trigonal Al3PSb2 (P3m1, #156), +0.8% uniaxial strain along [0001] by LC-ωPBE -> calculated band-gap energy 5.4 eV
rutile-type zirconium dioxide, at 8 GPa by PBEsol -> atomic volume 12 Å3/atom [measured: ZrO2 (P21/c) at ambient pressure: volume = 11.73 Å³/atom (298 K, diffraction)]
rhombohedral SrAg2Al (R-3m, #166) by PBEsol -> formation enthalpy -0.3 eV/atom
MgFe2SiP (I4mm), on the lattice of CdFe2SiP by SevenNet-l3i5 (machine-learned potential) -> wavenumber of the lowest-lying optical phonon at the Brillouin zone centre (negative if imaginary) 150.7 cm⁻¹
tetragonal MgZnSe2 (P-4m2, #115), +2.25% biaxial strain in the (001) plane by DD-RSH-CAM -> calculated minimum direct band gap 3.224 eV
Cu2ZnI4 (I-42m) by r²SCAN -> atomic volume 31 Å3/atom
trigonal Si3C (P-3m1, #164), +2% uniaxial strain along [11-20] by GFN1-xTB (tight binding) -> atomic volume 16 Å3/atom
rhombohedral SrPdBr6 (R-3, #148) by N12 -> atomic volume 30 Å3/atom
TaWSe2Te2 (P3m1), -0.5% biaxial strain in the (0001) plane by rVV10 (remark: without LO-TO splitting) -> highest phonon wavenumber at q = 0 (without LO–TO splitting) 257 cm⁻¹
tetragonal Zr2Ti4CuAgN2 (I4/mmm, #139) by PBEsol (remark: doubtful: the cell and its end members may not have kept one structure) -> energy of mixing ΔE_mix (reference states: ZrTi2AgN and ZrTi2CuN, both in space group P4/mmm) 4.063 meV atom⁻¹
ZnHg4Te5 (R3m) by HSE06 -> calculated minimum direct band gap 0.193 eV
orthorhombic ScAlRh2 (Immm, #71) by optB88-vdW -> electronic density of states near the Fermi level (within about 0.4 eV) 0.242 states/eV per atom
NaGeN (P63mc) by r²SCAN -> directionally averaged lattice thermal conductivity κ_L at 300 K 24.27 W/m-K, lattice contribution to the thermal conductivity normal to the c axis at 300 K 33.39 W/m-K, lattice thermal conductivity parallel to c (300 K) 6.037 W/m-K, mean κ_lat of the monoisotopic crystal at T = 300 K 28.90 W/m-K
tetragonal AgInAt4 (I-4, #82) by HSE06 -> calculated band-gap energy 2.1 eV
tetragonal Y4LaAl5 (P4/mmm, #123) by PBEsol -> bulk modulus K 65 GPa
1T-silicon ditelluride (P-3m1, #164), +1% uniaxial strain along [11-20] by optB88-vdW -> mean Fermi speed 4.547 10⁵ m/s, E(ε) − E(0) 0.538 meV atom⁻¹, uniaxial stress σ (positive in tension) 0.445 GPa